{"compound": "Be2B2O5", "space_group": "C2", "method": "HSE06", "calculated band gap [eV]": 8.5}
{"compound": "LiGdHg10Se4S8", "space_group": "P1", "method": "r2SCAN+rVV10", "volume [Å³/atom]": 26}
{"compound": "Pb3CuRu4O14", "space_group": "R-3m, rhombohedral", "system": "v_O^{0}", "method": "GGA-PBEsol", "change of the net moment by a vacancy [μB]": 0.00}
{"compound": "monoclinic Cu2SiS3(010) surface", "space_group": "Cc, monoclinic", "method": "r2SCAN+rVV10", "semilocal electron affinity [eV]": 3.72, "semilocal ionisation energy [eV]": 5.37}
{"compound": "Mg2RuH6", "space_group": "Fm-3m, cubic", "method": "r²SCAN", "net moment [μB/atom]": 0.0}
{"compound": "Cs3Rb3Sr4Nb2O12", "space_group": "C2/m", "method": "r2SCAN+rVV10", "volume [Å³/atom]": 18}
{"compound": "SrAu2O4", "space_group": "I4_1/a, tetragonal", "method": "r²SCAN", "volume [Å³/atom]": 14, "lab value": "volume = 13.88 Å³/atom (diffraction)"}
{"compound": "PdTlPb", "space_group": "Fmmm, orthorhombic", "method": "r²SCAN", "bulk modulus [GPa]": 67}